Simulation summary

Task: estimate the DFT (r2SCAN) result for AlPd2Sr2 (#43).
Answer: cell volume per atom 24.7 Å³ per atom
Measurements on AlPd2Sr2 (Fdd2) find a volume of 24.52 Å³/atom (293 K, diffraction).

Task: estimate the DFT (r2SCAN) result for a S-for-O substitution (S_O) (next to 1 Hf and 2 V) in TiHfV4O10 (#38) (1 in 30).
Answer: substitutional energy 3.83 eV